| Formula | Symmetry | Method | Result | measured |
|---|---|---|---|---|
| monoclinic BiRhY2 | P2_1/m | r²SCAN+rVV10 | real part of the dielectric function at 633 nm 4.1; imaginary part of the dielectric function at 633 nm 18 | - |
| Ta2NbFe8Ga | P3m1 | DFT-r2SCAN | mean atoms-in-molecules (AIM) basin volume for Ta 15.3 Å^3; mean atoms-in-molecules (AIM) basin volume for Nb 14.3 Å^3; mean atoms-in-molecules (AIM) basin volume for Fe 12.5 Å^3; mean atoms-in-molecules (AIM) basin volume for Ga 14.4 Å^3 | - |
| monoclinic IrCr2V8 | C2/m | DFT-r2SCAN | ρλ along the worst axis 11.3 ×10⁻¹⁶ Ω m² | - |
| orthorhombic PdScSi2 | Cmcm | DFT-r2SCAN | magnitude of the Pd quadrupole coupling constant 90.1 MHz; highest-frequency Pd NQR line 27.0 MHz | - |
| triclinic RuCuF6 | P-1 | DFT-r2SCAN | stiffness coefficient c45 -1.2 GPa; stiffness coefficient c46 4.4 GPa; stiffness coefficient c56 -21.5 GPa | - |
| tetragonal CuPt9Y2 | P4/mmm | DFT-r2SCAN | average imaginary part of the interband relative permittivity (800–2500 nm) 43 | - |
| orthorhombic GaNaK2Sb2 | Ibam | r²SCAN+rVV10 | me*[100] 0.55 m₀; b-axis electron effective mass 0.91 m₀; electron effective mass me* along the c direction 2.0 m₀ | - |
| orthorhombic Au4CaSi | Cmcm | DFT-r2SCAN | Fermi-level density of states g(EF) in the presence of SOC 0.38 per eV per atom | - |
| cubic Rh7Mg4P6 | Im-3m | DFT-r2SCAN | ħω_p (intraband, unscreened) 2.45 eV; lowest plasmon energy 20.35 eV; solar absorptance αs (opaque) 48 %; visible transmittance T_vis at a film thickness of 10 nm 20 %; average imaginary part of the interband relative permittivity (800–2500 nm) 21 | - |
| cubic Mn4VNb | F-43m | DFT-r2SCAN | normalized volume derivative of the magnetic moment, (V/M)(dM/dV) 2.07; incompressibility K 95.7 GPa | - |
| tetragonal PdMoZr2 | P4/mmm | DFT-r2SCAN | plasma energy 5.09 eV; square root of the mean-square Fermi velocity 4.74 ×10⁵ m/s; bulk resistivity × electron mean free path 10.2 ×10⁻¹⁶ Ω m²; plasma frequency along the direction where it is lowest 4.72 eV; ωp,max 5.78 eV; figure of merit ρλ along the optimal transport axis 8.70 ×10⁻¹⁶ Ω m² | - |
| monoclinic In2Se3 | Cc | r²SCAN+rVV10 | shear modulus of elasticity 14.8 GPa; elastic modulus 37.7 GPa; Poisson's ratio 0.28; crystallographic density Dx 5.33 g/cm³; incompressibility K 28.0 GPa; elastic anisotropy (universal index) 1.5 | In2Se3 (beta' (monoclinic, layered), C2/m): bulk modulus 41.7 GPa (powder, synchrotron XRD in diamond anvil cell); In2Se3 (orthorhombic): density 5.67 g/cm³ |
| monoclinic AlMg11Y | C2/m | DFT-r2SCAN | imaginary part of the dielectric constant due to interband transitions at 3 eV 6.3; imaginary part of the dielectric constant due to interband transitions at 5 eV 1.3 | - |
| triclinic C13H8ClF2NO | P-1 | r²SCAN+rVV10 | me* 3.60 m₀ | - |
| cubic AgZr3 | Pm-3n | DFT-r2SCAN | density of states at the Fermi energy 1.26 per eV per atom | - |
| monoclinic TiGeO4 | P2_1/c | DFT-r2SCAN | magnitude of the Ge quadrupole coupling constant 11.3 MHz; highest-frequency Ge NQR line 1.87 MHz | - |